Computed values

crystal; space group; case; experimental value; theory; remark; V/N [Å3/atom]
Sc2InBN4; Pm; -; -; SevenNet-l3i5 (machine-learned potential); -; 13
rhombohedral magnesium carbodiimide (MgCN2); No. 166; 8 GPa; -; DFT (LDA); -; 10
Ag4BC; P4/mmm; -; -; PET-OMAD-S (machine-learned potential); -; 14
Ba2LaRuO6; P-1; -0.5% biaxial strain in the (100) plane; unstrained Ba2LaRuO6 (P-1): volume = 15.59 Å³/atom (diffraction); DFT-HSE06; not the ground state; 15
HfCuAl5; P4/mmm; -; -; DFT (LDA); -; 16
MoPtAl2; P4/mmm; -; -; rev-vdW-DF2; -; 15
zinc-blende mercury(II) selenide; -; -; volume = 28.07 Å³/atom (diffraction); SCAN; -; 29
wurtzite beryllium monoxide; -; 4 GPa; BeO (P63mc) at ambient pressure: volume = 6.90 Å³/atom (diffraction); PBEsol+D3; -; 7
orthorhombic ordered KCuSe0.25S0.75; No. 44; -; -; PET-MAD-S 1.6 (machine-learned potential); -; 22
cubic SnCa6S8; No. 225; -; -; DFT-PBEsol; -; 24
rock-salt CaO; Fm-3m; +1.6% biaxial strain in the (111) plane; unstrained CaO (Fm-3m): volume = 13.95 Å³/atom (298 K, diffraction); DFT-r2SCAN; -; 14
Ta6AgAu3; Amm2; -; -; DFT-r2SCAN; -; 18